Calculated properties

- PtAg3 in I4/mmm, no. 139: PBEsol enthalpy of formation 0.02 eV atom⁻¹
- MnOs3Al2 in Cmmm, at 8 GPa: r²SCAN N(E) within ~0.2 eV of EF 0.509 states/eV per atom, degree of spin polarisation around EF 8.04 %, highest spin moment of any atom 2.732 Bohr magnetons
- C4H12Br4FeAs in F-43m, no. 216, at p = 3 GPa: HSEsol (remark: doubtful) conduction-band effective mass 2.55 mₑ
- CaMgLa2O5 in Immm, no. 71: DD-r2SCANH calculated band gap Eg 4.95 eV
- Cu2ZnO4 in I4_1/a, no. 88: PBEsol atomic volume 9.6 Å³/atom
- CaZrSeO6 in P312, no. 149, fixed CaZrTeO6 cell: PET-OMat-S (machine-learned potential) bulk modulus B 70 GPa
- CsRb2ReO4 in P-42c, no. 112: r²SCAN atomic volume 22.2 Å³/atom
- MnIr4CuAl2 in P4/mmm, no. 123: GAM atomic volume 13.7 Å³/atom
- InGa3AlSb5 in Cm, no. 8, uniaxial strain ε = +3% along [1-100]: PBEsol calculated band gap Eg 0.00 eV
- Pb3GeS2SeTe in I4mm, no. 107: HSE06 calculated band gap Eg 0.53 eV
- andalusite (Al2SiO5), shear strain of +3.6% between the [100] and [001] directions: rigid-ion Morse (force field) E_strained − E_unstrained 2.838 meV atom⁻¹, stress in shear 2.404 GPa
- TaPt4Al5 in P4/mmm, no. 123: LAK (remark: doubtful: it includes the strain energy of another functional's geometry) enthalpy of formation -0.82 eV atom⁻¹
- Ba3PbSn2O9 in P-3m1: optPBE-vdW N(E) within ~0.4 eV of EF 0.318 states/eV per atom
- CaSb2RuO6 in R3, no. 146: PBEsol atomic volume 14.0 Å³/atom
- Ta4Ir in I4/m: HSEsol atomic volume 16.7 Å³/atom
- oP10-iron tetraboride, (001)-plane biaxial strain: +1.5%: r²SCAN atomic volume 7.3 Å³/atom; vs experiment: unstrained FeB4 (Pnnm): volume = 7.28 Å³/atom (diffraction)
- MnFeS2 in P-4m2, no. 115, -1.5% (001) biaxial strain, out-of-plane dimension fixed: rev-vdW-DF2 (remark: not the ground state; doubtful) average distance from each atom to its closest neighbor 2.218 angstrom, shortest Fe–X distance (X in the first shell) 2.218 angstrom, longest Fe–X distance (X = first-shell neighbor) 2.218 angstrom
- Zn2CdTe3 in Cmc2_1, no. 36: Stillinger-Weber (force field) arithmetic mean of the Voigt and Reuss shear moduli 20.18 GPa, VRH-averaged elastic modulus E 53.19 GPa, polycrystalline Poisson's ratio ν (Hill average) 0.318, polycrystalline longitudinal elastic wave velocity vl 3.626 km s⁻¹, aggregate shear-wave velocity VS 1.874 km s⁻¹, θD from the mean sound velocity 200.7 K
- carbon diselenide (CSe2) in P4_2/mnm, no. 136, at p = 4 GPa: HSE06+D3 calculated smallest direct gap 2.281 eV
- Mg2V3O8 in C2/m, +3% biaxial strain in the (001) plane: GAM highest spin moment of any atom 1.035 Bohr magnetons
- HfTiZr4Si4 in P4/m, no. 83, +2% (001) biaxial strain, out-of-plane dimension fixed: r²SCAN N(E) within ~0.2 eV of EF 0.834 states/eV per atom, E_strained − E_unstrained 15.05 meV atom⁻¹, half-trace of the in-plane stress tensor (compression negative) 6.397 GPa
- Ti2OF5 in Imm2, no. 44: BEEF-vdW net magnetic moment μ 0.12 Bohr magnetons per atom
- cassiterite (tin(IV) oxide), (100)-plane biaxial strain: -1.5%: LDA conduction-band effective mass 0.21 mₑ; vs experiment: unstrained SnO2 (P42/mnm): electron mass = 0.3 m_e (density-of-states)
- Pt4Ni4Ga in I4/mmm: AM05 N(E) within ~0.2 eV of EF 1.283 states/eV per atom, degree of spin polarisation around EF -18.61 %, highest spin moment of any atom 0.301 Bohr magnetons
- V6RuCo in Pm-3, no. 200, uniaxial strain ε = +0.5% along [001]: r²SCAN atomic volume 12.9 Å³/atom
- YGe in F-43m: vdW-DF3-opt1 atomic volume 33.2 Å³/atom
- In6AlSb7 in R3, no. 146: PBEsol+D3(BJ) calculated band gap Eg 0.00 eV
- In3AlP2Sb2 in P3m1, no. 156, +1% (10-10) biaxial strain, out-of-plane dimension fixed: r²SCAN E_strained − E_unstrained 2.311 meV atom⁻¹, half-trace of the in-plane stress tensor (compression negative) 1.284 GPa
- Sr3HfMn2O9 in P-3m1: r²SCAN enthalpy of formation -3.01 eV atom⁻¹
- PbGeS2O8 in R-3m, no. 166: LDA calculated smallest direct gap 3.008 eV
- Bi2InO4F in C2/m, no. 12, +1.6% (001) biaxial strain, out-of-plane dimension fixed: r²SCAN average distance from each atom to its closest neighbor 2.290 angstrom, shortest O–X distance (X in the first shell) 2.220 angstrom, longest O–X distance (X = first-shell neighbor) 2.499 angstrom
- LiAg2PCl6 in R3, no. 146, -3% (0001) biaxial strain, out-of-plane dimension fixed: PBEsol+D3 calculated smallest direct gap 2.916 eV